Experiment gives Ga2S3 (Cc) a band gap of 2.8 eV.
Q: What does AK13 give for monoclinic Ga2S3 (Cc)?
A: The calculated band gap is 3.05 eV.

Task: estimate the HSE06 hybrid DFT result for Ti2PdAg (P4/mmm).
Answer: calculated band gap 0.00 eV

Experimentally, La3InO (perovskite, Pm-3m) at ambient pressure has a band gap of 0 eV (a metal, no gap).
Task: estimate the HSE06 hybrid DFT result for antiperovskite La3InO (Pm-3m) (external pressure of 1.5 GPa).
Answer: calculated band gap 0.00 eV

Task: estimate the PBEsol+DMFT result for tetragonal ZnRuAs (P4/nmm).
Answer: calculated band gap 0.00 eV

Task: estimate the HSE06 hybrid DFT result for cubic BeHg3S4 (P-43m).
Answer: calculated band gap 1.36 eV

Q: What does HISS give for TaNbSb2O10 (Amm2)?
A: The calculated band gap is 6.09 eV.

Task: estimate the HISS result for tetragonal CuRhPt4Al6 (I4/mmm).
Answer: calculated band gap 0.00 eV

Q: What does HISS give for tetragonal RbAgMg2Sb2 (P4mm)?
A: The calculated band gap is 0.00 eV.

Task: estimate the HSE06 hybrid DFT result for AgIrS2 (R-3m).
Answer: calculated band gap 1.86 eV

Q: What does GW (G0W0@HSE06) give for orthorhombic Y2InBiO7 (Ama2)?
A: The calculated band gap is 3.39 eV.

Experimentally, SiO2 (quartz, P3121) has a band gap of 9.0 eV (approximate).
Q: What does DD-RSH-CAM give for beta-cristobalite SiO2 (I-42d)?
A: The calculated band gap is 11.10 eV.

Q: What does HSE06 hybrid DFT give for tetragonal Ti2VSi2 (P4/mbm)?
A: The calculated band gap is 0.00 eV.

Task: estimate the PBE0-1/3 result for tetragonal Fr2AgBiBr2Cl4 (I4/mmm).
Answer: calculated band gap 3.76 eV

Task: estimate the MS0 result for orthorhombic Al2Ga3N3O3 (Pmm2).
Answer: calculated band gap 2.64 eV

Task: estimate the revTPSS result for Sc2Te3 (P21/m).
Answer: calculated band gap 0.34 eV

Task: estimate the SCAN+rVV10 result for BaPdO3 (P6322).
Answer: calculated band gap 2.06 eV

Q: What does PBEsol+DMFT give for tetragonal ZrMo (P4/nmm)?
A: The calculated band gap is 0.00 eV.

Q: What does rVV10 give for rhombohedral MgPb3SnS5 (R3m) (under uniaxial strain of -3.6% in the [0001] direction, other dimensions fixed)?
A: The calculated band gap is 0.16 eV.

Experimentally, unstrained CsMgCl3 (P63/mmc) has a band gap of 8.5 eV.
Q: What does B3PW91 give for cubic CsMgCl3 (Pm-3m) (lattice parameters set to CsCdCl3 values)?
A: The calculated band gap is 5.16 eV.

In the lab, unstrained TaNO (C2/m) shows an optical gap of 2.15 eV (roughly, at an unstated temperature).
Task: estimate the HSE06 hybrid DFT result for gamma-TaNO ((100) biaxial strain, ε = -1.2%).
Answer: calculated band gap 3.47 eV

Q: What does HSE06 hybrid DFT give for orthorhombic AlSc2In (Pmmm) (lattice parameters set to MgSc2In values)?
A: The calculated band gap is 0.00 eV.

Q: What does HSE06+D3(BJ) give for orthorhombic TeOF2 (Pca21)?
A: The calculated band gap is 4.73 eV.

Task: estimate the DFT (PBEsol) result for orthorhombic Cd5STe4 (Imm2).
Answer: calculated band gap 0.46 eV

Q: What does r2SCAN meta-GGA give for tetragonal InGa4Bi5 (I-4m2)?
A: The calculated band gap is 0.00 eV.

Q: What does r2SCAN meta-GGA give for hexagonal MgCuAs (P63/mmc)?
A: The calculated band gap is 0.00 eV.

Task: estimate the evGW@r2SCAN result for monoclinic Na2Pb2S3 (C2/m).
Answer: calculated band gap 2.37 eV

Q: What does r2SCAN0+SOC give for Cs2ZnCl2Br2 (I4/mmm) (on the lattice of Cs2CdCl2Br2)?
A: The calculated band gap is 5.23 eV.

Task: estimate the r2SCAN+D3(BJ)-ATM result for monoclinic AgCdScSe3 (Cm).
Answer: calculated band gap 1.71 eV

Task: estimate the HISS result for tetragonal MgZnPb2As4 (I-4).
Answer: calculated band gap 0.44 eV

Task: estimate the HSE06 hybrid DFT result for hexagonal SrAu5 (P6/mmm).
Answer: calculated band gap 0.00 eV

Q: What does r2SCAN meta-GGA give for orthorhombic MgCdZn4Se2Te4 (C222) (+1.2% [100]/[010] shear strain)?
A: The calculated band gap is 1.65 eV.

Task: estimate the vdW-DF-cx result for rhombohedral Ga4TeSeS2 (R3m).
Answer: calculated band gap 0.34 eV